Computed values

TiNbCN(010) (C2/m) (7.7-Å-thick slab) was studied in r²SCAN, where its theoretical energy gap equals 0.00 eV.

Within HSE06@PBE, a two-dimensional (2D) nanosheet of BiSb₃Se₂Te₄ is found to have a theoretical widest DOS gap near the Fermi level EF of 1.037 eV and a theoretical HOMO-LUMO energy gap ΔEHL of 1.037 eV.

ordered Zr₀.₅Ti₀.₅O₂(110) (C2/m) (3.7-Å-thick slab) was studied in LDA, where its conduction band minimum below the vacuum level equals 3.83 eV.

covellite CuS(0001) (P6₃/mmc) (21.6-Å-thick slab) was studied in PBE+D4, where its work function φ equals 3.67 eV.

Within PBE+D3(BJ), Bi₃Sb₃Se₄Te₅ (Cm) is found to have a lattice parameter along the a axis of 21.89 angstrom, a lattice parameter b of 4.216 angstrom, a unit-cell edge length c of 10.12 angstrom, a ρ of 7.120 g/cm^3, a mean NN distance of 2.962 angstrom and a β (conventional cell) of 103.5 deg.

Within r²SCAN, Sr₆Si₄Sb₇Se (P1) (large pair separation) is found to have a lattice parameter along the a axis of 9.655 angstrom, a lattice parameter b of 10.23 angstrom, a unit-cell edge length c of 13.24 angstrom and a d_min(Se–Se) of 6.582 angstrom.

Ca₂Mg₄AsBi₃ (P3m1) was studied in LDA, where its theoretical widest DOS gap near the Fermi level EF equals 0.425 eV and its theoretical HOMO-LUMO energy gap ΔEHL equals 0.425 eV.

chalcopyrite MgSiP₂ was studied in GW (G₀W₀@PBE), where its theoretical energy gap equals 2.04 eV. In the lab, MgSiP2 (I-42d) shows a band gap of 2.2 eV.

Within r²SCAN, a sheet of Sb4Se5S is found to have an ionization potential of 5.85 eV.

CdO (Fm3̄m) was studied in LDA, where its N(E) within ~0.2 eV of EF equals 0.244 states/eV per atom and its mean Fermi velocity ⟨vF⟩ equals 2.306 10⁵ m/s.

A substitutional Co impurity in hcp Ru (doped with 4.17% cobalt) was studied in PBE, where its spin polarisation near the Fermi level equals 0.08 % and its total magnetic moment per cell equals 0.272 μ_B.

Al incorporated on the Ge sublattice in ordered Sn₀.₅Ge₀.₅O₂ (Pmn2₁) (1-in-4 replacement) was studied in LDA (remark: doubtful: it includes the strain energy of another functional's geometry), where its energy of substitution equals -2.32 eV.

Cs₄RhCuC₄(112̄0) (P3̄m1) (11.2-Å-thick slab) was studied in LDA (remark: doubtful: it includes the strain energy of another functional's geometry), where its surface energy equals 0.37 J m⁻².

Within r²SCAN, a neutral vacancy on the Si sublattice in 3R-CaSi₂ (biaxial ε∥ = -1.2% on (0001), 48 atoms/cell) (remark: doubtful: the average over energy may be far from the value at the Fermi level itself, and can even change the other way) is found to have a N(E) within ~0.4 eV of EF of 0.232 states/eV per atom.

Within PET-MAD-S 1.6 (machine-learned potential), theta-Al₂Cu(101) (I4/mcm) (9.4-Å-thick slab) is found to have a surface energy of 1.26 J m⁻².

Within PBE0@PBE, B₂AlN₃(100) (I4̄m2) (8.2-Å-thick slab) is found to have an ionization potential of 6.86 eV.

Within MS2, a two-dimensional (2D) nanosheet of GaSBr (Pmmn) (1 ML) (remark: doubtful: it includes the strain energy of another functional's geometry) is found to have an E_f of -0.73 eV atom⁻¹.

Sb incorporated on the Mg sublattice in ordered Mg₀.₅Cd₀.₅Te (P3m1) (1-in-9 replacement) was studied in LDA (remark: doubtful: it includes the strain energy of another functional's geometry), where its energy of substitution equals 3.53 eV.

Within RPBE, rock-salt YN(001) (Fm3̄m) (12.1-Å-thick slab) is found to have an ionization potential of 3.00 eV.

Within PBEsol, Ta₂S₅ (Pmmn) is found to have a volume per atom of 25.5 Å³/atom.

Within r²SCAN, TaWN₂(112̄0) (P3m1) (7.6-Å-thick slab) is found to have a N(E) within ~0.2 eV of EF of 0.391 states/eV per atom.

Within HSE06@PBE, CsCNS(100) (Pnma) (4.1-Å-thick slab) is found to have an ionization potential of 6.58 eV.

A (100)-cut slab of ordered Zr₀.₅Ti₀.₅Si (~8 Å thick, indexed on the ordered crystal's axes, outermost Ti replaced by Ni) was studied in WC, where its work function φ equals 4.10 eV.

Mg₃SSe₂(112̄0) (P3m1) (8.3-Å-thick slab) was studied in LDA, where its conduction band minimum below the vacuum level equals 3.60 eV.

Within PBE, hexagonal GeSb₂Te₄(101̄1) (R3̄m) (3.7-Å-thick slab) is found to have a work function φ of 4.88 eV.

ordered SrIn₀.₅Al₃.₅ (C222) was studied in PET-OMat-S (machine-learned potential), where its E_f equals -0.23 eV atom⁻¹.

A (110)-cut slab of NiAl (with a thickness of about 14 Å) was studied in vdW-DF-C09, where its work function φ equals 4.68 eV.

D022 Ni₃Nb(100) (5.5-Å-thick slab) was studied in PET-OMat-S (machine-learned potential), where its surface energy equals 2.53 J m⁻².

Within SevenNet-l3i5 (machine-learned potential), Bi₅SbNi₆ (R32) is found to have a bulk modulus of 91 GPa.

Within PBE, PdNiTe₂Se₂ (P2/m) is found to have a N(E) within ~0.4 eV of EF of 0.490 states/eV per atom.

Within LDA, a neutral vacancy on the Sn sublattice (site 4 of 4) in ordered Si₀.₅Sn₀.₅ (P1) (32 atoms per supercell) is found to have a N(E) within ~0.4 eV of EF of 0.202 states/eV per atom.

Within HSE06, ZrO₂ (Ccce) (with +2% equibiaxial strain applied parallel to (110)) is found to have a theoretical widest DOS gap near the Fermi level EF of 5.685 eV and a theoretical HOMO-LUMO energy gap ΔEHL of 5.685 eV. Experimentally, unstrained ZrO2 (phase not stated) has a band gap of 5.8 eV.